Calculated properties

| formula | symmetry | system | theory | result | observed |
|---|---|---|---|---|---|
| orthorhombic TaCoSi | Pnma | - | GAM | atomic volume 13 Å³ per atom | - |
| tetragonal AgCu | P4/mmm | -0.75% strain applied along the [110] axis | OFR2 | density of electronic states g(E) within roughly 0.2 eV on either side of the Fermi level 0.285 states/eV per atom; average vF 10.02 10⁵ m/s; total energy per atom referenced to zero strain 0.206 meV atom⁻¹; longitudinal stress in uniaxial tension (+) or compression (−) -0.469 GPa | - |
| TaNi4 | R-3m | - | DFT-PBEsol | bulk modulus 202 GPa | - |
| D022 vanadium trialuminide | I4/mmm | +2% (110) biaxial strain | DFT-PBEsol | density of electronic states g(E) within roughly 0.2 eV on either side of the Fermi level 0.262 states/eV per atom; average vF 1.981 10⁵ m/s; total energy per atom referenced to zero strain 11.21 meV atom⁻¹; average of the two in-plane principal stresses (tension taken as positive) 6.028 GPa | - |
| orthorhombic Mg2AgAuO4 | Cmmm | - | DFT-PBEsol | heat of formation -1.4 eV per atom | - |
| Ta2VSiC4 | P3m1 | - | TM | heat of formation 0.0 eV per atom | - |
| tetragonal Ti5Ta4Co | P4/mmm | - | PET-OMat-S (machine-learned potential) | atomic volume 17 Å³ per atom | - |
| trigonal Hf5S2Se4Te4 | P3m1 | - | r2SCAN+D3(BJ) | density of electronic states g(E) within roughly 0.4 eV on either side of the Fermi level 0.189 states/eV per atom | - |
| triclinic Zn3SnCd6S2Te8 | P1 | - | DFT-r2SCAN | atomic volume 32 Å³ per atom | - |
| tetragonal Ti3Ni4 | I4/mmm | - | GAM | atomic volume 13 Å³ per atom | Ti3Ni4 (R-3): volume 13.23 Å³/atom (diffraction) |
| trigonal AlGaN2 | P3m1 | - | SCAN | hole effective mass (harmonic mean over directions) 0.681 m0 | - |
| AgCu2GaSe4 | I-42m | - | r2SCAN+D3(BJ) | density of electronic states g(E) within roughly 0.2 eV on either side of the Fermi level 0.666 states/eV per atom | - |
| TlAgCdS2 | P2/c | - | PET-MAD-S 1.6 (machine-learned potential) | bulk modulus 21 GPa | - |
| A15 Zr3Au | Pm-3n | - | DFT-PBEsol | atomic volume 20 Å³ per atom | volume 20.64 Å³/atom (diffraction) |
| Ca3WO6 | P21/c | +1% biaxial strain in the (100) plane | optB88-vdW | calculated band gap Eg 3.2 eV | unstrained Ca3WO6 (P21/c): band gap 3.6 eV (powder, diffuse reflectance) |
| RhNi2Cu2Al5 | P4mm | +0.5% biaxial strain in the (001) plane | DFT-PBEsol | atomic volume 13 Å³ per atom | - |
| Mn5Co | P-62m | - | MEAM (force field) | atomic volume 12 Å³ per atom | - |
| rhombohedral uranium difluoride dioxide | R-3m | - | SevenNet-l3i5+D3(BJ) (machine-learned potential) | atomic volume 16 Å³ per atom | volume 16.03 Å³/atom (diffraction) |
| In5N2PAs2 | R3m | - | DFT-r2SCAN | density of electronic states g(E) within roughly 0.2 eV on either side of the Fermi level 0.077 states/eV per atom | - |
| Nb5W4 | I4/mmm | -1% biaxial strain in the (001) plane | DFT-r2SCAN | calculated band gap Eg 0.0 eV | - |
| orthorhombic titanium(IV) selenide | Pbcn | - | DFT-r2SCAN | ρ 5.151 g/cc; average nearest-neighbor distance 2.469 Å; lattice constant a 5.727 Å; cell parameter along the b axis 7.380 Å; lattice constant c 6.280 Å; mean Ti-site bond distance (CN = 6) 2.558 Å | TiSe2 (hexagonal, P-3m1): density 5.26 g/cm³ |
| In2Cu2Sn3 | I4/mmm | - | PET-OMat-S (machine-learned potential) | heat of formation 0.1 eV per atom | - |
| hexagonal TaIr3Al2 | P63/mmc | - | PET-OMAD-S (machine-learned potential) | lowest zone-center optical phonon frequency (negative if imaginary) 57.62 cm⁻¹ | - |
| monoclinic C8H8BrNO2 | P21 | pressure: 4 GPa | HSE06+D3(BJ) | calculated minimum direct energy gap 3.494 eV | - |